According to r2SCANh+SOC, LaTaO4 [I4_1/a] has a volume of 14 Å³ per atom. Measurements on LaTaO4 (Cmc21) find a volume of 13.72 Å³/atom (diffraction).
According to BEEF-vdW, MgTiCu2Ga2 [P-3m1] has a volume of 16 Å³ per atom.
At the GFN1-xTB (tight binding) level, ordered Ge0.375Si0.625 [I-42m] shows a volume of 23 Å³ per atom.
At the SevenNet-l3i5 (machine-learned potential) level, Sr2ZnSe2F2 [P-4m2] shows a volume of 21 Å³ per atom.